First-principles data

crystal	symmetry	system	method	remark	result	observed
monoclinic SnTe8Ti2Zr	C2/m	-	DFT-LDA	-	density of states within about 0.4 eV of the Fermi level 0.536 states/eV per atom	-
monoclinic Co3Ir5Nb4	P2/m	-	r2SCAN meta-GGA	-	density of states within about 0.4 eV of the Fermi level 1.001 states/eV per atom; spin polarisation near the Fermi level -16.29 %; largest spin moment on one atom 1.840 μB	-
tetragonal MgRh4Zn3Zr4	I4mm	-1.6% axial strain in the [001] direction	HSE12s	-	density of states within about 0.4 eV of the Fermi level 0.483 states/eV per atom; energy relative to the unstrained cell 1.595 meV/atom; uniaxial stress, positive in tension -2.082 GPa	-
tetragonal GeSi7Ta4	P4mm	-	HSE12s+SOC	-	density of states within about 0.4 eV of the Fermi level 0.229 states/eV per atom	-
orthorhombic AsFe4P	Imma	-	PBEsol+SOC	not the ground state	density of states within about 0.4 eV of the Fermi level 0.932 states/eV per atom; largest spin moment on one atom 2.542 μB; largest orbital moment on one atom, in size 0.073 μB	-
rhombohedral iron monosilicide	R-3m	-	DFT (PBEsol)	-	density of states within about 0.4 eV of the Fermi level 0.509 states/eV per atom; shear modulus (Hill average) 124.5 GPa; Young's modulus (Hill average) 322.0 GPa; elastic constant C11 416.9 GPa; elastic constant C12 169.6 GPa; elastic constant C13 189.6 GPa	FeSi (P213): shear modulus = 116.5 GPa (ultrasonic interferometry with synchrotron X-rays), Young's modulus = 310 GPa
CdTe5	P2/m	-	DFT (PBEsol)	-	density of states within about 0.4 eV of the Fermi level 0.462 states/eV per atom; highest zone-centre vibration of the computed cell 133.4 cm⁻¹	-
La2AsTe	C2/m	-	DFT-LDA	-	density of states within about 0.4 eV of the Fermi level 0.471 states/eV per atom	-